Calculations on Be2ZnSSe2 [Cmc21, No. 36] with DFT (PBEsol) yield a volume of 18 Å³ per atom.
With r2SCAN+SOC, we obtain for SrAuPdSi2 [I-4m2, No. 119] a volume of 19 Å³ per atom.
With DFT (PBEsol), we obtain for In3GaAs3P [Pmm2, No. 25] a volume of 26 Å³ per atom.
Calculations on InHCl [I4/mmm, No. 139] with HSE06 hybrid DFT (remark: doubtful: two programs disagree under PBEsol) yield a volume of 31 Å³ per atom.
Calculations on double perovskite Ba2MgMoO6 with DFT (PBEsol) yield a volume of 13 Å³ per atom.
Calculations on CsInW2O8 [P-3m1] (-1% biaxial strain in the (10-10) plane) with r2SCAN meta-GGA yield a volume of 20 Å³ per atom.
Calculations on K2CaCdSb2 [P-4m2] (+2.4% uniaxial strain along [100]) with DFT (PBEsol) yield a volume of 34 Å³ per atom.
With DFT (PBEsol), we obtain for B2 AuMg [Pm-3m, No. 221] (+2.25% biaxial strain in the (001) plane) a volume of 18 Å³ per atom. As measured, unstrained AuMg (Pm-3m) has a volume of 17.31 Å³/atom (diffraction).
With HSE06 hybrid DFT, we obtain for NbTa5 [Cmmm, No. 65] a volume of 18 Å³ per atom.
With r2SCAN meta-GGA, we obtain for Al3RhGa2 [Immm, No. 71] a volume of 16 Å³ per atom.
With DFT (PBEsol), we obtain for In2GaAl3As6 [P-4m2] a volume of 24 Å³ per atom.
With OFR2, we obtain for MoNi5 [Cmmm, No. 65] (at 8 GPa) a volume of 11 Å³ per atom.
Calculations on Ti4C3Si [Pmm2] with r2SCAN meta-GGA yield a volume of 12 Å³ per atom.
With optB88-vdW, we obtain for ordered HgTe0.75Se0.25 [P-43m, No. 215] a volume of 34 Å³ per atom.
Calculations on ordered Ba0.75Ca0.25Te [Cmmm, No. 65] with DFT (PBEsol) yield a volume of 39 Å³ per atom.
Calculations on WMoGe4 [C2/m] with r2SCAN meta-GGA yield a volume of 15 Å³ per atom.
Calculations on gold (Au) [R-3m, No. 166] with r2SCAN meta-GGA yield a volume of 18 Å³ per atom. Experiment gives Au (Fm-3m) a volume of 16.96 Å³/atom (diffraction).
With DFT (PBEsol), we obtain for AgCuIn2S2Te2 [C2, No. 5] a volume of 26 Å³ per atom.
Calculations on KCaI2Br [P1, No. 1] (+3% biaxial strain in the (001) plane) with DFT (PBEsol) yield a volume of 42 Å³ per atom.
Calculations on Pt3Cd2Cu [P-3m1, No. 164] with r2SCAN+SOC yield a volume of 16 Å³ per atom.
Calculations on copper(I) tetracyanoborate (CuBC4N4) [P-43m, No. 215] (-4.5% uniaxial strain along [001]) with optB88-vdW yield a volume of 16 Å³ per atom.
With SCAN+rVV10, we obtain for Li4CuNBrCl [Imm2] a volume of 16 Å³ per atom.
With r2SCAN meta-GGA, we obtain for SnGe6C [P3m1, No. 156] a volume of 21 Å³ per atom.
With DFT (PBEsol), we obtain for TaSe4 [P4/mcc, No. 124] a volume of 22 Å³ per atom.
With DFT-LDA, we obtain for lithium niobite (LiNbO2) [P63/mmc, No. 194] (+1.6% biaxial strain in the (11-20) plane) a volume of 9 Å³ per atom. In the lab, unstrained LiNbO2 (P63/mmc) shows a volume of 9.66 Å³/atom (diffraction).
Calculations on 3C-aluminium nitride (+0.75% uniaxial strain along [111]) with DFT (PBEsol) yield a volume of 11 Å³ per atom. When unstrained AlN (P63mc) is measured, the volume is 10.43 Å³/atom (diffraction).
Calculations on TiRu3C2N2 [I4/mmm, No. 139] with DFT (PBEsol) yield a volume of 10 Å³ per atom.
Calculations on Pd2AuIn3 [P-3m1, No. 164] with BEEF-vdW yield a volume of 20 Å³ per atom.
With OFR2, we obtain for MgZn2Ga3 [Cmmm, No. 65] a volume of 16 Å³ per atom.
With vdW-DF2, we obtain for AgCuAl2Se4 [I-4, No. 82] a volume of 26 Å³ per atom.
With r2SCAN meta-GGA, we obtain for Cs3SO4H [P-43m] a volume of 24 Å³ per atom.
Calculations on AuPd2Zn [P4/mmm, No. 123] with HSE06 hybrid DFT (remark: doubtful: it relaxed to a cell whose proportions differ from the given one's by over 8%) yield a volume of 15 Å³ per atom.